DFT results

| Crystal | Space group | Method | Remark | ω_max(Γ) [cm^-1] | experiment |
|---|---|---|---|---|---|
| rock-salt barium oxide | No. 225 | rVV10 | without LO-TO splitting | 114 | highest zone-centre phonon 146 cm⁻¹ (infrared TO mode) |
| arcanite (potassium sulphate) | - | rVV10 | without LO-TO splitting | 1087 | highest zone-centre phonon 1146 cm⁻¹ (powder, Raman) |
| rock-salt rubidium chloride | - | PET-MAD, harmonic, on a structure that the potential relaxed and DFT didn't | without LO-TO splitting | 119 | RbCl (Fm-3m): highest zone-centre phonon 118 cm⁻¹ (film, far-infrared transmission) |
| AlTi4N3 | P63/mmc | vdW-DF-cx | without LO-TO splitting | 619 | highest zone-centre phonon 592 cm⁻¹ (300 K, Raman scattering) |